Calculated properties

With r²SCAN+D3(BJ)-ATM, we obtain for Ga2O3 (Pbcn) (+2% (100) biaxial strain, out-of-plane dimension fixed) a calculated minimum direct band gap of 2.931 eV. Experimentally, unstrained Ga2O3 (β, C2/m) has a smallest direct gap of 4.9 eV (ARPES).

With SevenNet-l3i5 (machine-learned potential), we obtain for SrAgIn2Ge (I4mm) a K0 of 45 GPa.

Calculations on Hf2ZrPtS8 (C2/m) with GLLB-SC (remark: doubtful) yield an electron band mass of 0.44 m₀.

With DFT-HSE06, we obtain for D019 Fe3Sn (P63/mmc) (uniaxial strain ε = +0.5% along [1-100]) an average DOS within approximately ±0.2 eV of the Fermi level of 0.314 states/eV per atom, a spin polarisation of the electronic states near the Fermi level of -23.52 %, a largest atomic spin magnetic moment of 3.079 μ_B, a strain energy Es of 0.108 meV per atom and a longitudinal stress in uniaxial tension (+) or compression (−) of 0.529 GPa. In the lab, unstrained Fe3Sn (P63/mmc) shows an ordered moment of 2.27 μB (single crystal, for Fe, 2 K, SQUID saturation magnetisation per Fe).

With HSE12s, we obtain for TiNiCuAl (F-43m) an average DOS within approximately ±0.2 eV of the Fermi level of 0.343 states/eV per atom, an average band velocity magnitude at EF of 4.530 10⁵ m/s, a GH of 72.72 GPa, a polycrystalline Young's modulus (Hill) of 189.5 GPa, a stiffness matrix element C11 of 214.2 GPa and a stiffness matrix element C12 of 133.2 GPa.

With DFT-HSE06, we obtain for GaAlNP (R3m) (under 6 GPa pressure) a calculated band gap Eg of 0.0 eV.

Calculations on Mg3AlGaSe6 (R3m) (uniaxial [1-100] strain of +3%, laterally clamped) with HSE06+D3(BJ) yield a calculated minimum direct band gap of 0.467 eV.

With DFT-PBEsol, we obtain for Hf2MoIn (P4/mmm) an average DOS within approximately ±0.2 eV of the Fermi level of 0.566 states/eV per atom, an average band velocity magnitude at EF of 4.271 10⁵ m/s, a GH of 59.17 GPa, a polycrystalline Young's modulus (Hill) of 154.7 GPa, a stiffness matrix element C11 of 222.6 GPa and a stiffness matrix element C12 of 101.7 GPa.

Calculations on BaSeI (Immm) with r²SCAN0 yield a calculated band gap Eg of 4.0 eV.

Calculations on IrRuCu2Al4 (Cmm2) with DFT-r2SCAN yield a dimensionless electron–phonon coupling λel-ph of 0.259 and an electronic mean free path at T = 300 K of 9.849 nm.

Calculations on CaZrF6 (C2/m) (fixed CaTiF6 cell) with DFT-HSE06 yield a calculated band gap Eg of 9.5 eV.

Calculations on ZrTiSi (P-62m) with DFT-r2SCAN yield a heat of formation of -0.9 eV/atom.

With DFT-HSE06, we obtain for Si2SnGe (Cc) a calculated minimum direct band gap of 1.052 eV.

With r²SCAN+D3(BJ), we obtain for Sn3S2Se4 (P3m1) (uniaxial strain ε = +1% along [0001]) an a-axis lattice constant of 3.768 Å, a unit-cell edge length c of 18.59 Å, a crystallographic density Dx of 5.349 g/cm³, a mean NN distance of 2.655 Å, a d_min(Sn–first shell) of 2.607 Å and a longest center-to-vertex distance in the Sn coordination polyhedron of 2.698 Å.

Calculations on YScAs2O8 (I-4m2) with DFT-PBEsol yield a K0 of 142 GPa.

Calculations on chalcopyrite MgSiAs2 (I-42d) (under 2 GPa pressure) with DFT-PBEsol (remark: doubtful) yield a total (electronic + ionic) dielectric constant of 12.